Crystal & Space group & System & Functional & Remark & Result & measured \\
\hline
BaYCuSe3 & P21/m & - & r2SCAN & - & electronic contribution to the dielectric constant from r2SCAN 6.34 & - \\
yellow-phase RbSnI3 & Pnma & - & DD-r2SCANH with spin-orbit coupling & - & offset of the lowest direct gap above the band gap computed with DD-r²SCANH 0.00 eV & - \\
LiYTe2 & P-3m1 & - & r2SCAN & - & formation energy per atom -1.54 eV atom⁻¹ & - \\
L21 MnNi₂Sn & - & - & r2SCAN & - & bulk modulus K 153 GPa & - \\
intermetallic NaFe₁₀Co₁₂Bi₂ & P4/mmm & - & r2SCAN & - & ρ 8.28 g/cm^3; E_hull (compound itself excluded from the hull) 76 meV/atom; cohesive energy 4.49 eV atom⁻¹; Fermi-level density of states 0.27 per eV per atom & - \\
Be2Al5Si2As9 & C2 & Ga on Si's site & a hydrogen-like model (on r2SCAN's band mass) & a hydrogen-like estimate & ionisation energy of the Ga acceptor (EA − E_VBM) 0.09 eV; distance of the deepest charge transition level from the closer band edge 0.09 eV & - \\
intermetallic LaNi₂Al₃ & P6/mmm & - & r2SCAN & - & average energy of a set of vacancies 1.79 eV & - \\
cesium oxide Cs₂O & I4/m & - & r2SCAN+rVV10 & - & mean atomic volume 37.4 Å³/atom & Cs2O (R-3m): volume 33.10 Å³/atom (diffraction) \\
(112) B₂Ba₂CaN₄ surface & C2/m & - & r2SCAN+rVV10 & may be polar & E_surf 1.05 J/m2 & - \\
B₂HNO & Pnma & - & r2SCAN+rVV10 & - & ρ 1.85 g/cm^3; cohesive energy 5.90 eV atom⁻¹ & - \\
(001) AlBO₅Zn₂ surface & Pbam & - & r2SCAN & may be polar & E_surf 1.54 J/m2 & - \\
CaLuYO4 & Pnma & - & r2SCAN & - & shear modulus G 70 GPa; E 173 GPa & - \\
tantalum tungsten silicide Ta₇WSi₁₆ & F222 & - & r2SCAN & - & total magnetic moment per atom 0.00 μ_B/atom & - \\
NSi & Cmc2₁ & - & r2SCAN & - & formation energy per atom -0.98 eV atom⁻¹ & - \\
Al₂C₂OSr₂ & R-3m & - & r2SCAN & - & total magnetic moment per atom 0.00 μ_B/atom & - \\
ordered RbIrPtGe₀.₇₅Si₀.₂₅As & C2 & - & r2SCAN & - & ρ 8.75 g/cm^3; E_hull (compound itself excluded from the hull) 68 meV/atom; cohesive energy 4.59 eV atom⁻¹; Fermi-level density of states 0.27 per eV per atom & - \\